formula	symmetry	case	observed	method	calculated band gap [eV]
monoclinic CdIn₂Se₂Te₂	C2	-	-	HSE06@PBE	1.30
monoclinic WGeSiO₆	P2	at p = 9 GPa	-	rev-vdW-DF2	2.48
monoclinic W₃NbS₄Te₄	Pm	-1.2% (010) biaxial strain	-	PBE+D3(BJ)	0.00
cubic perovskite CaTiO₃	-	-	CaTiO3 (Pnma): band gap = 3.24 eV (powder, diffuse reflectance)	BLYP	1.83
hexagonal tungsten sulfide WS₂	P6₃/mmc	(0001) in-plane biaxial strain of -3%, no out-of-plane cell relaxation	unstrained WS2 (2H, P63/mmc): band gap = 1.4 eV (bulk, indirect)	GW (G0W0 from PBE)	1.23
ZrVC2	C2/m	-	-	RPBE	0.00
rutile HfO2	P42/mnm	-	HfO2 (P21/c): band gap = 5.9 eV	MS2	4.13
rhombohedral aluminum indium nitride AlInN₂	R3̄m	ε = +2.25% along [0001], all other strain components zero	Al0.5In0.5N (alloy, wurtzite, P63mc): optical gap = 2.56 eV (film, sputtered on sapphire, degenerate n-type 10^20-10^21 cm-3, Burstein-Moss shifted)	GGA-PBE	1.28
trigonal magnesium zinc sulfide MgZn₂S₃	P3m1	+3% (0001) biaxial strain	-	PBE0	4.12
trigonal Mo₄Se₅Te₃	P3m1	+2.4% (0001) biaxial strain	-	PBE+D3(BJ)	0.15
tetragonal tin zinc oxide SnZnO₂	P4mm	-	-	HSE06@PBE	2.19
cubic Sr₆N₂BiP	Fm3̄m	-	-	HSE06@PBE	1.38